Compound  Space group  System  measured  Theory  Calculated smallest direct gap [eV]
YNiSb  No. 216  -  -  DFT (r2SCAN)  1.351
In$_{2}$Al$_{2}$P$_{3}$As  No. 115  at the lattice parameters of In$_{2}$Ga$_{2}$P$_{3}$As  -  HSE12s  1.892
wolframite-type scandium orthotantalate  No. 13  -1% [100] uniaxial strain  -  DFT (r2SCAN)  4.669
NaBaLaBr$_{6}$  No. 143  -  -  GW (G0W0 from r2SCAN)  6.443
K4InI3Br2  C2/m  -  -  DD-r2SCANH  4.629
Mg2Pb3S5  R-3m  -  -  rev-vdW-DF2  0.931
1T-HfS2  P-3m1  +1% uniaxial strain along [1-100]  -  GW (G0W0 from HSE06)  3.147
Mg$_{2}$HfZrN$_{4}$  No. 10  -  -  hybrid DFT (HSE06)  2.116
Y$_{2}$VBiO$_{8}$  No. 119  -  -  hybrid DFT (HSE06)  3.346
CsRbK$_{2}$I$_{4}$  No. 10  at 4 GPa  -  WC  4.125
barium platinate  Cmcm, orthorhombic  lattice parameters set to SrPtO3 values  -  GAM  0.724
SrZnCdF$_{6}$  No. 149  (0001)-plane biaxial strain: -1%  -  mBEEF  5.191
half-Heusler ZrPtPb  -  -  -  PBE0  2.676
ZrGe2C3  Imm2  -  -  GW (G0W0 from r2SCAN)  1.289
beta-triberyllium dinitride  -  -  Be3N2 (Ia-3): band gap 3.8 eV (film, ellipsometry)  r2SCAN50  9.315
AlB$_{3}$N$_{4}$  No. 8  [100] axis strained by +1.6%, remaining dimensions unchanged  -  MS-B86bl  3.385
Al$_{2}$Cu$_{2}$S$_{2}$TeSe  No. 8  at the lattice parameters of Sc$_{2}$Cu$_{2}$S$_{2}$TeSe  -  DD-RSH-CAM  1.685
Sr$_{2}$CdPbTe$_{4}$  No. 10  -  -  DFT (r2SCAN)  1.582
Sr$_{2}$ScO$_{3}$Cl  No. 129  -  -  M06  6.452
LiBO$_{2}$ (lithium metaborate)  No. 9  -  LiBO2 (P21/c): optical gap 7.56 eV (vacuum-UV transmission cutoff)  GW (G0W0 from r2SCAN)  8.140
BaAgP  I41md  -  -  DFT (r2SCAN)  0.429
Li$_{2}$TiN$_{2}$  No. 164  at the lattice parameters of Li$_{2}$HfN$_{2}$  -  GW (G0W0 from PBE)  2.182
CsLiSnBr$_{4}$Cl$_{2}$  No. 5  (001)-plane biaxial strain: -2%  -  rSCAN  2.745
Ba$_{2}$Ca$_{2}$As$_{2}$O  No. 139  -  -  DFT (PBEsol)  0.373
ordered Hg$_{0.25}$Zn$_{0.75}$S  No. 8  at 2 GPa  -  r2SCAN+D3(BJ)-ATM  1.726
ordered CdS$_{0.25}$Se$_{0.75}$  No. 6  +1.6% (001) biaxial strain, out-of-plane dimension fixed  -  r2SCANh  1.596
wurtzite ZnTe  P63mc  +1.2% shear strain between [11-20] and [0001]  ZnTe (P63mc): band gap 2.3 eV (nanostructure, micro-photoluminescence of single nanowires at room temperature)  hybrid DFT (HSE06)  2.263
ordered CdSe$_{0.25}$Te$_{0.75}$  No. 38  -  -  hybrid DFT (HSE06)  1.219
LuBiO$_{2}$S  No. 156  -  -  hybrid DFT (HSE06)  3.586
trigonal elemental selenium  -  -2.25% (10-10) biaxial strain, out-of-plane dimension fixed  unstrained Se (P3221): smallest direct gap 1.95 eV (at an unstated temperature)  DFT (LDA)  1.612
Li$_{2}$BeSnSe$_{4}$  No. 82  -  -  HSE12s  2.890
InGa2P3  I-4m2  -  -  DFT (PBEsol)  1.149